Calculated properties

| Compound | Symmetry | System | Theory | Remark | Result | experiment |
|---|---|---|---|---|---|---|
| AlTeI | Pnma, #62 | - | r²SCAN+rVV10 | - | volume 35.5 Å³/atom | - |
| AuRh36Ni23La12 | P-6m2, #187 | - | r²SCAN | - | density 9.91 g/cm³; energy above competing phases 12 meV/atom; cohesive energy 5.27 eV/atom; states at Fermi level 0.90 per eV per atom | - |
| Ca3SrO4 | R-3m, #166 | - | HSE | - | calculated band gap 5.04 eV | - |
| (210)-oriented MnHfAs surface | Pnma, #62 | - | r²SCAN | - | surface energy 1.38 J/m2 | - |
| Hf2Si | I4/mcm, #140 | - | r²SCAN | - | bulk modulus 148 GPa | - |
| Pt15MgSi8 | I-4m2, #119 | - | r²SCAN | - | density 14.09 g/cm³; energy above competing phases 57 meV/atom; cohesive energy 5.90 eV/atom; states at Fermi level 0.34 per eV per atom | - |
| SnGe2O6 | C2/c, #15 | Ga interstitial defect | the study of a defect (r²SCAN, against HSE06's band edges, with one trapped carrier's self-interaction removed) | - | defect's formation energy in mid-gap, under the growth that favours it -1.18 eV; interstitial's formation energy in mid-gap, from its element -2.31 eV | - |
| PdRb2Se2 | Immm, #71 | - | r²SCAN | - | scattering efficiency of the strongest Raman line above 50 cm⁻¹ 567.9 10⁻⁹ per cm and steradian; scattering efficiency of all the Raman lines above 50 cm⁻¹, longitudinal ones aside 1429.5 10⁻⁹ per cm and steradian; share of the strongest Raman line in the spectrum's area 40 %; highest vibration at Γ, without the longitudinal shift 229 cm⁻¹ | - |
| Tb2Co2Al | Immm | (001) surface | r²SCAN | on (001), next to Co and Tb, at a higher saddle than the lowest, with the bond at 1.18 Å | transition-state energy for splitting N2 in r2SCAN -0.333 eV | - |
| SnCdLi2S4 | Pmn21, #31 | - | HSE06+D3 | - | magnetic moment 0.00 μB/atom | - |
| Sn3CaS4 | Cm, #8 | - | r²SCAN+rVV10 | - | shear modulus 20 GPa; Young's modulus 52 GPa | - |
| InAl3P4 | P-43m | Pd on Al's site | the study of a defect (r²SCAN, against HSE06's band edges) | - | defect's formation energy in mid-gap, under the growth that favours it 2.32 eV | - |
| CoFe | Fd-3m, #227 | single platinum impurity atom | r²SCAN | - | heat of solution of Pt -0.21 eV; heat of solution of Pt at saturation 0.21 eV; change of volume by one atom of Pt 5.1 Å³ | - |
| La3Rh4Ge4 | Immm | - | r²SCAN | - | density 8.23 g/cm³; energy above competing phases -17 meV/atom; cohesive energy 5.45 eV/atom; states at Fermi level 0.48 per eV per atom | density 8.32 g/cm³ (U3Ni4Si4 type) |
| AgCuZnSnTe4 | I-4 | - | r²SCANh | - | formation energy -0.31 eV/atom | - |
| Heusler GaTiNi2 | - | - | r²SCAN | - | volume 12.4 Å³/atom | volume 12.71 Å³/atom (diffraction) |
| AlMn8NbHf2 | P3m1, #156 | - | r²SCAN | - | energy of the cheapest swap of two unlike atoms -0.08 eV | - |
| (11-20)-oriented AlCo2Si2 surface | P-3m1, #164 | - | r²SCAN | on (11−20), next to Al and Co | energy of H2's fragments side by side in r2SCAN -1.00 eV | - |
| Mo2VIn18O36 | P1, #1 | - | HSE | - | calculated band gap 2.12 eV | - |
| (211)-oriented Pd2RaP4 surface | I4/mmm, #139 | - | RPBE | - | adsorption energy of whole H2S in RPBE -0.23 eV | - |
| BiKTe2 | R-3m, #166 | - | GGA-PBEsol | - | shear modulus 16 GPa; Young's modulus 39 GPa | - |
| (010)-oriented CsSCN surface | Pnma, #62 | - | the study of adsorption in HSE06+D4 (starting from r²SCAN's structures) | - | adsorption energy of H by HSE06+D4 1.45 eV | - |
| Cu2HfIn | P63/mmc | - | r²SCAN | - | magnetic moment 0.00 μB/atom | - |
| TaTlSe3 | Pnma, #62 | - | r²SCAN+rVV10 | - | density 8.05 g/cm³; energy above competing phases -12 meV/atom; cohesive energy 4.52 eV/atom | - |
| Pb2Pt | I4/mcm, #140 | - | r²SCAN+rVV10 | - | formation energy -0.17 eV/atom | - |
| Mn5B3 | I4/mcm, #140 | - | r²SCAN | - | magnetic moment 1.08 μB/atom | - |
| (2-1-13)-oriented Ti6N surface | R-3, #148 | - | r²SCAN | - | surface energy 2.14 J/m2 | - |
| Lu2H3P3O9 | Pnma, #62 | - | r²SCAN | - | density 5.33 g/cm³; energy above competing phases 107 meV/atom; cohesive energy 5.41 eV/atom | - |
| perovskite NbCaO3 | - | - | HSE | - | largest atomic moment 0.42 μB; magnetisation 0.00 T | - |
| Ir2Ti6CaSr7O24 | P2, #3 | - | HSE | - | volume 11.8 Å³/atom | - |
| (2-1-11)-oriented Zr6N surface | P-31m, #162 | - | r²SCAN+rVV10 | - | work function 3.77 eV | - |
| Ti3Zr2Pb5O15 | Pmm2, #25 | - | G0W0 from r²SCAN (with r²SCAN's spin-orbit coupling added) | - | calculated least direct gap by G0W0 with spin-orbit coupling 3.80 eV; calculated excess of the least direct gap over the band gap by G0W0 with spin-orbit coupling 0.06 eV | - |